DFT results

compound	space group	case	method	remark	result	experiment
HfVTc	Imma	(211) surface	r2SCAN	-	workfunction 3.93 eV	-
Ni₅Rh₆	P1̄	-	r2SCAN	-	compression modulus 226 GPa	-
Hf8C4N	R-3m	dilute Au solute	r2SCAN	-	Au solution enthalpy 1.98 eV; solution energy of Au at the solubility limit 3.38 eV; Au-induced volume change per dopant atom -1.8 Å³	-
GdScS₃	Pnma	-	HSE06	-	theoretical Eg^dir 2.90 eV; theoretical band gap including spin-orbit coupling 2.77 eV	band gap 2.1 eV (optical band gap)
MgInGaTe₄	I4̄	(100) surface	HSE06, as a correction to r2SCAN+rVV10	about 0.5 eV less on a face of like energy	ionisation energy calculated with HSE06 6.21 eV; depth of the HSE06 conduction band edge below the vacuum level at the most stable surface 4.21 eV	-
Sc₈Zr₂₄C	P4/mmm	spin-unpolarized	r2SCAN	-	volumetric mass density 5.60 g/cm³; cohesive energy per atom 5.34 eV per atom; density of states at the Fermi level 1.354 per eV per atom	-
Sr₂AgGe₂	C2/m	(201̄) surface	r2SCAN	on (20−1), N next to Sr, H to Ge and Sr	dissociation barrier of adsorbed NH₃ (r2SCAN) 0.90 eV; dissociative adsorption barrier of gas-phase NH₃ (r2SCAN) 0.15 eV; energy of dissociatively adsorbed NH₃ with adjacent fragments, using the r²SCAN functional -0.71 eV; transition-state energy ETS for dissociative adsorption of NH₃ (r²SCAN) 0.147 eV	-
CrRh₁₈Zn₁₀B₈	P4/mbm	-	r2SCAN	-	modulus of elasticity in shear 83 GPa; Young modulus 220 GPa	-
SiC6As2H18Cl4	P21/c	-	HSE06	-	theoretical Eg^dir 5.25 eV	-
Pt₁₈AlSiB₁₅P	Cm	spin-unpolarized	r2SCAN	-	average volume per atom 12.5 Å3/atom	-
RuAsS	P21	-	r2SCAN+rVV10	-	heat of formation -0.48 eV per atom	-
Sr₂BN₂I	P2₁/m	-	PBEsol ΔSCF, scaled to measurement	-	estimated E_abs (Ce³⁺, lowest 4f→5d) 2.93 eV	-
ordered Mg₀.₇₅Hg₀.₂₅O	Pmn2₁	-	r2SCAN	-	average volume per atom 13.1 Å3/atom	-
ZnAlAsS	Pca2₁	-	HSE06	-	net magnetization 0.00 μB per atom	-
TlBiF4	P21/m	(001) surface	band alignment in G0W0 (on r2SCAN's bands)	-	IP (G0W0, most stable surface) 7.71 eV; G0W0 electron affinity of the most stable surface 1.68 eV	-
Mg₂₆HgSe₂₇	Fm3̄m	-	HSE06	-	average volume per atom 20.6 Å3/atom	-
NiV2O6	C2/m	-	r2SCAN+U	-	volumetric mass density 4.29 g/cm³; energy above the convex hull of competing phases 11 meV per atom	-
BaZn₂O₃	Immm	(011) surface	r2SCAN+rVV10	about 1.4 eV more on a face of like energy	semi-local DFT electron affinity (EA) 1.00 eV; semilocal ionization energy 3.10 eV	-
Er₄PdTe₃	Cmmm	-	r2SCAN+rVV10	4f levels left out	theoretical band gap 0.00 eV	-
Co₃Ni₂	R3̄m	Fᵢ center	r2SCAN	-	binding energy (BE) of one additional F atom -0.81 eV; volume occupied by a single inserted F atom 14.9 Å³; M_tot(host cell + one F atom) − M_tot(host cell) 0.86 μ_B	-
InSn₂Br₅	I4/mcm	-	r2SCAN+rVV10	-	theoretical band gap 2.35 eV	-
Heusler YbAu₂In	-	-	r2SCAN+rVV10	-	net magnetization 0.00 μB per atom	-
LaPd2Ge3	I4/mmm	-	r2SCAN	-	heat of formation -0.69 eV per atom	-
TiTa₂O₆	P1̄	-	r2SCAN	-	volumetric mass density 8.21 g/cm³; cohesive energy per atom 7.22 eV per atom	-